Within HSE06+D3, monoclinic CdAl2PoTe3 in Cm is found to have a magnetization M of 0.0 Bohr magnetons per atom. hexagonal LaAgPb in P-62m was studied in r2SCAN, where its V/N equals 28 Å3/atom. 4H-SiC, doped with 10^20.2 cm⁻³ Al, grown at 1425 °C with anion share 0.3 was studied in our DFT code (r2SCAN), where its log₁₀(p/cm⁻³) equals 19.77, its acceptor level measured from the valence-band edge equals 0.160 eV, its log10 of the compensating charge density in e/cm³ equals 16.81 and its thermodynamic supersaturation equals 0.386 eV. Within r2SCAN, orthorhombic CaMg2Al20 in Cmcm is found to have a ΔEf of 0.0 eV/atom. the Si-polar (111) surface of zinc-blende SiC at −2% applied strain with CN at two-thirds of the sites and antimony at the rest was studied in PBEsol (remark: counted from the hydrogen-terminated face), where its surface stress increment equals -5.52 N/m. orthorhombic NaNbO(SeO3)2 in Cmc21 was studied in r2SCAN+rVV10, where its magnetization M equals 0.0 Bohr magnetons per atom. Within r2SCAN, LiMgPO4 in Pnma is found to have a calculated electronic band gap of 6.5 eV. monoclinic CoRhO2(OH)2 in C2/m was studied in r2SCAN+rVV10, where its V/N equals 8 Å3/atom. cubic CaLuAg2 in Fm-3m was studied in r2SCAN, where its magnetization M equals 0.0 Bohr magnetons per atom. Within PBE, BaAgAs in P63/mmc is found to have a magnetization M of 0.0 Bohr magnetons per atom. Within r2SCAN, cubic La3ThN4 in Pm-3m is found to have a V/N of 18 Å3/atom. FeB-type YPt was studied in r2SCAN+rVV10, where its ΔEf equals -1.3 eV/atom. In experiments on it, the formation enthalpy is -1.078 eV/atom (powder, direct synthesis calorimetry at 1473 K). tetragonal Cs2HgF4 in I4/mmm was studied in r2SCAN+rVV10, where its theoretical density equals 5.91 g/cm^3, its decomposition energy ΔEd (compound minus competing phases) equals -5 meV per atom and its atomisation energy per atom equals 3.29 eV/atom. a crystal of SnS with sodium doping of 10^17.9 per cm³, thermally annealed at 275 °C following 295 °C growth at anion share 1 under hydrogen at 10^−2.5 bar was studied in VASP (PBEsol) (remark: hydrogen from H2 or its compound with the anion, whichever gives it the lower chemical potential), where its log₁₀(p/cm⁻³) equals 18.93 and its thermodynamic supersaturation equals -0.415 eV. Cd2Nb2O7 in Fd-3m was studied in r2SCAN+rVV10, where its ΔEf equals -2.4 eV/atom. Within our DFT code (PBE), the −2.4%-strained AlN/GaN heterojunction with Ti on its 13 ML barrier and In incorporated in channel monolayer 2 (remark: planes in order from the GaN) is found to have a two-dimensional carrier density n2D of 36.7 10¹²/cm², an average ΦB of 1.71 eV, a buckling of the flattest nitride plane of 0.60 angstrom, a depth of the two-dimensional electron gas of 3.72 angstrom and an intersubband spacing of 1.09 eV. Ca3Si4 in P-4m2 was studied in r2SCAN, where its ΔEf equals -0.5 eV/atom. When Ca3Si4 (P63/m) is measured, the formation enthalpy is -284.2 kJ/mol (powder, 298 K, Knudsen effusion mass spectrometry and microbalance). Within our DFT code (LDA), Ag/ZnSe(3 ML)/Ge(110) is found to have an energy barrier for electrons of 0.831 eV and a separation work of 1.22 J m-2. Within r2SCAN+D4, ThOS in P4/nmm is found to have a V/N of 18 Å3/atom. Experimentally, ThOS (P4/nmm) has a volume of 17.62 Å³/atom (100 K, diffraction). Within learned potential, on a structure that it relaxed and DFT didn't, the (001) surface of orthorhombic V3CrB4 in Amm2 is found to have a H adsorption energy from a machine-learned potential (structure relaxed with the same potential) of -0.58 eV, an OH adsorption energy from relaxation with a machine-learned potential of -1.49 eV and a difference in adsorption energies (H minus OH) from geometry optimisation with a machine-learned force field of 0.91 eV. The (110) surface of AcBO3 in P21/m was studied in r2SCAN, where its surface energy γ equals 0.7 J m-2. Within r2SCAN+rVV10, tetragonal Hf2Pb in I4/mmm is found to have a V/N of 22 Å3/atom. Within r2SCAN, K2MgAs2O7 in P-421m is found to have a magnetization M of 0.0 Bohr magnetons per atom. hexagonal TbRhP in P-6m2 was studied in r2SCAN, where its V/N equals 19 Å3/atom.